* cubic NaVN₂ [Fd3̄m, cubic]: DFT (LDA) (remark: doubtful) hole effective mass (harmonic mean over directions) 0.267 m_0
* tetragonal Ta₂V₂HfCr₇Mo₄ [I4̄2m, tetragonal]: SevenNet-l3i5 (machine-learned potential) isotropic shear modulus μ (Hill approximation) 44.24 GPa, modulus of elasticity (Hill average) 124.6 GPa, elastic stiffness c11 281.2 GPa, elastic stiffness c12 198.8 GPa, elastic stiffness c13 196.5 GPa, elastic stiffness c33 295.4 GPa
* tetragonal Co₂PtNi [P4/mmm, tetragonal], -0.8% biaxial strain in the (001) plane: PET-OMat-S (machine-learned potential) mean atomic volume 12.1 Å³ per atom
* rhombohedral Hg₂Mg₃S₄Se [R3m, rhombohedral]: PET-OMAD-S (machine-learned potential) mean atomic volume 24.3 Å³ per atom
* orthorhombic V₅AgC₂ [Immm, orthorhombic]: vdW-DF-cx mean density of states in a window of roughly ±0.2 eV centred on EF 0.664 states/eV per atom
* Cu2B2SSe3 [P1]: DFT-PBEsol (remark: doubtful: it relaxed to a cell whose proportions differ from the given one's by over 8%) energy per atom referenced to the C2-ordered phase with 50% unlike pairs 3.859 meV atom⁻¹, hole effective mass (harmonic mean over directions) 0.373 m_0
* cubic ordered Sn₀.₅Ge₀.₅Se [Fd3̄m, cubic]: DFT-PBEsol energy relative to the ordered R3̄m structure 0.093 meV atom⁻¹
* trigonal PbCd₂Se₂Te [P3m1, trigonal], on the lattice of PbSn2Se2Te: DFT-HSE06 calculated VBM–CBM gap 0.74 eV
* trigonal CaZrWO₆ [P312, trigonal]: DFT-r2SCAN elastic stiffness c44 45.55 GPa, Poisson's ratio (Voigt–Reuss–Hill average) 0.292, longitudinal sound velocity vl (polycrystalline) 5.683 km/s, transverse acoustic velocity vT in polycrystalline form 3.080 km/s, ΘD (elastic) 429.2 K
* tetragonal NaLiWO₄ [I4̄, tetragonal]: evGW0@r²SCAN calculated direct band gap 7.986 eV
* monoclinic VCo₃Pd₂ [C2/m, monoclinic]: N12 (remark: doubtful) net magnetization 0.45 μ_B/atom
* trigonal GaAl₂N₂As [P3m1, trigonal], +1.5% biaxial strain in the (10-10) plane: N12 mean density of states in a window of roughly ±0.4 eV centred on EF 0.207 states/eV per atom
* tetragonal BaMn₂Pb₂ [I4/mmm, tetragonal], on the lattice of BaMn2Sn2: DFT-r2SCAN mean density of states in a window of roughly ±0.2 eV centred on EF 0.224 states/eV per atom, largest local spin magnetic moment μ_spin 4.082 μ_B
* triclinic CaGe₂O₅, +2% biaxial strain in the (010) plane: DFT-r2SCAN energy relative to the unstrained structure 7.527 meV atom⁻¹, half-trace of the in-plane stress tensor (compression negative) 5.536 GPa
* beta-indium(II) selenide, +1.12% shear strain between [11-20] and [1-100]: HSE06+D3 calculated VBM–CBM gap 1.27 eV; vs expt.: unstrained InSe (P63/mmc): band gap = 1.34 eV (12 K, photoluminescence)
* AlB2-type chromium diboride, -0.5% uniaxial strain along [0001]: LAK calculated VBM–CBM gap 0.00 eV; vs expt.: unstrained CrB2 (P6/mmm): band gap = 0 eV (a metal, no gap)
* Ga2Sc3N5 [C2/m], +1% biaxial strain in the (010) plane: DFT-HSE06 calculated VBM–CBM gap 2.23 eV
* trigonal Ru₃Ag₂Co₇ [P3m1, trigonal]: BEEF-vdW calculated VBM–CBM gap 0.00 eV
* orthorhombic BaLaNO [Pca2₁, orthorhombic]: DFT-r2SCAN E_f -2.15 eV atom⁻¹
* monoclinic Hg₃Zn₃Se₄Te₂ [Cm, monoclinic], -1.6% biaxial strain in the (100) plane: DFT-HSE06 lattice parameter a 16.10 Å, unit cell dimension b 4.234 Å, c-axis lattice parameter 10.11 Å, mass density 6.831 g/cm^3, average nearest-neighbor distance ⟨dNN⟩ 2.550 Å, shortest Te nearest-neighbour distance 2.606 Å
* orthorhombic La₄NiPdN₄ [Cmmm, orthorhombic]: DFT-r2SCAN lattice parameter a 5.293 Å, unit cell dimension b 12.49 Å, c-axis lattice parameter 5.286 Å, mass density 7.382 g/cm^3, average nearest-neighbor distance ⟨dNN⟩ 2.155 Å, shortest Pd nearest-neighbour distance 2.084 Å
* tetragonal IrNiP [P4/nmm, tetragonal]: DFT-PBEsol mean density of states in a window of roughly ±0.2 eV centred on EF 0.105 states/eV per atom, isotropic shear modulus μ (Hill approximation) 84.29 GPa, modulus of elasticity (Hill average) 229.1 GPa, elastic stiffness c11 350.2 GPa, elastic stiffness c12 208.9 GPa, elastic stiffness c13 217.2 GPa
* Ag2CdGeS3Te [Cm]: DFT-HSE06 calculated VBM–CBM gap 1.17 eV
* Ti5RuFe4 [P4/mmm]: DFT-PBEsol mean density of states in a window of roughly ±0.2 eV centred on EF 0.337 states/eV per atom
* cubic trihafnium tetranitride, -1.5% biaxial strain in the (110) plane: QSGW calculated VBM–CBM gap 1.99 eV; vs expt.: unstrained Hf3N4 (I-43d): band gap = 1.8 eV (at an unstated temperature, by x-ray absorption and emission)
* tetragonal VHfS₄ [I4̄, tetragonal], spins ferromagnetic: DFT-PBEsol mean atomic volume 24.2 Å³ per atom
* cubic calcium scandium oxide [Fd3̄m, cubic]: r²SCAN-L mean atomic volume 13.3 Å³ per atom; vs expt.: CaSc2O4 (Pnma): volume = 11.80 Å³/atom (diffraction)
* Al3Ga4N4P3 [Imm2], +3% uniaxial strain along [010]: r²SCAN+rVV10 energy relative to the unstrained structure 7.734 meV atom⁻¹, uniaxial normal stress (compression negative) 5.592 GPa
* KNaCu2S2 [Pnnm]: DFT-PBEsol (remark: doubtful: it relaxed to a cell whose proportions differ from the given one's by over 8%) mean atomic volume 19.4 Å³ per atom
* trigonal Mo₂IrO₆ [P3̄m1, trigonal], at 7.5 GPa: DFT-HSE06 (remark: not the ground state) net magnetization 0.43 μ_B/atom
* orthorhombic PtCu [Pmmn, orthorhombic]: DFT-PBEsol mean atomic volume 13.5 Å³ per atom
* Hf2Nb7C6 [P1]: DFT-HSE06 (remark: doubtful: it includes the strain energy of another functional's geometry) E_f -0.77 eV atom⁻¹